DFT results

* MgHg$_{5}$Se$_{4}$Te$_{2}$ in P31m, #157: r2SCAN+D3(BJ) volume 30.4 Å³/atom
* Sr$_{2}$CaMgO$_{4}$ in I-4m2, #119: SevenNet-l3i5 (machine-learned potential) volume 14.9 Å³/atom
* NaGaTe₂ in I4/mcm: BEEF-vdW volume 30.1 Å³/atom
* GaAl$_{2}$N$_{3}$ in Immm, #71, uniaxial strain ε = -0.8% along [010]: DFT (PBEsol) volume 8.6 Å³/atom
* Y$_{2}$AuAg in Amm2, #38: SOGGA volume 23.1 Å³/atom
* CrFe$_{4}$Ni in F-43m, #216: HSEsol volume 12.9 Å³/atom
* InGaTe$_{3}$ in Cmc2$_{1}$, #36, uniaxial strain ε = +4.5% along [100]: PET-MAD-S 1.6+D3(BJ) (machine-learned potential) volume 32.1 Å³/atom
* ordered BeZnTe$_{1.5}$S$_{0.5}$ in Cm, #8: DFT (r2SCAN) volume 23.1 Å³/atom
* Na3Ir3Se5S in Cm: PET-OMAD-S (machine-learned potential) volume 19.7 Å³/atom
* cubic Hf$_{3}$N$_{4}$: DFT (r2SCAN) volume 10.8 Å³/atom; vs observed: volume 10.75 Å³/atom (diffraction)
* Cd3ZnS4 in P-43m, at 1.5 GPa: DFT (PBEsol) volume 22.8 Å³/atom
* YScInN3 in P2/m: DFT (PBEsol) volume 12.7 Å³/atom